DFT results

## NbSi4TiZr2 in #47
DFT-PBE results
formation enthalpy: -0.48 eV atom⁻¹

## Bi2GeTe4 in #119
MACE-MPA-0 (machine-learned potential) results
formation enthalpy: -0.11 eV atom⁻¹
lab value: Bi2GeTe4 (R-3m): formation enthalpy -149.8 kJ/mol (powder, 298 K, EMF of concentration cells)

## C2Hf3N2V in #160
DFT-r2SCAN results
formation enthalpy: -1.40 eV atom⁻¹

## InMo4Se8 in #216
MACE-MPA-0 (machine-learned potential) results
formation enthalpy: -0.56 eV atom⁻¹

## S3SeSn2 in #156
DFT (LDA) results
remark: doubtful: it includes the strain energy of another functional's geometry
formation enthalpy: -0.20 eV atom⁻¹

## Ga3As2Sb in P3m1
DFT-PBEsol results
formation enthalpy: -0.22 eV atom⁻¹

## W3MoTe8 in Pmm2
DFT-PBE results
remark: doubtful: it includes the strain energy of another functional's geometry
formation enthalpy: -0.01 eV atom⁻¹

## MgPbSe2 in #166
DFT-r2SCAN results
remark: doubtful: it includes the strain energy of another functional's geometry
formation enthalpy: -1.03 eV atom⁻¹

## HfO6Zr2 in #164
DFT (LDA) results
remark: doubtful: it includes the strain energy of another functional's geometry
formation enthalpy: -3.85 eV atom⁻¹

## Al4SSe3 in #156
SevenNet-0+D3(BJ) (machine-learned potential) results
formation enthalpy: -0.73 eV atom⁻¹

## AsCdPSn in #160
PET-OMat-S (machine-learned potential) results
formation enthalpy: -0.09 eV atom⁻¹

## rocksalt CTi
optB88-vdW results
formation enthalpy: -0.99 eV atom⁻¹
lab value: formation enthalpy -184.1 kJ/mol (298.15 K, oxygen bomb calorimetry)

## AuAgSn2 in P3m1
PW91 results
remark: doubtful: it includes the strain energy of another functional's geometry
formation enthalpy: -0.10 eV atom⁻¹

## CdHg2S3 in #21
DFT-PBEsol results
formation enthalpy: -0.36 eV atom⁻¹

## Ag3AsO3 in #161
AM05 results
remark: doubtful: it includes the strain energy of another functional's geometry
formation enthalpy: -0.45 eV atom⁻¹

## CuFeInMo in #99
DFT-PBE results
remark: doubtful: it includes the strain energy of another functional's geometry
formation enthalpy: 0.40 eV atom⁻¹

## NaTl-type GaLi
MACE-MPA-0 (machine-learned potential) results
formation enthalpy: -0.33 eV atom⁻¹
lab value: formation enthalpy -69 kJ/mol, or -0.36 eV per atom (by direct reaction calorimetry)

## S2SnTaTe2 in #187
revTPSS results
remark: doubtful: it includes the strain energy of another functional's geometry
formation enthalpy: -0.52 eV atom⁻¹

## As2BaMnNb in #119
SevenNet-0 (machine-learned potential) results
formation enthalpy: -0.61 eV atom⁻¹

## Ag3Cu3Sn2 in R-3m
DFT (LDA) results
remark: doubtful: it includes the strain energy of another functional's geometry
formation enthalpy: 0.11 eV atom⁻¹

## Co3Nb2Ta in #123, magnetic ordering: ferromagnetic
DFT-PBEsol results
formation enthalpy: -0.05 eV atom⁻¹

## MoO5W in #38
DFT-r2SCAN results
remark: doubtful: it includes the strain energy of another functional's geometry
formation enthalpy: -2.17 eV atom⁻¹

## MoN2W in #187, ordered, space group P-6m2, 6% unlike pairs
PET-OMAD-S (machine-learned potential) results
formation enthalpy: -0.50 eV atom⁻¹

## spinel MgV2O4 in Fd-3m
DFT-PBE results
remark: not the ground state
formation enthalpy: -2.42 eV atom⁻¹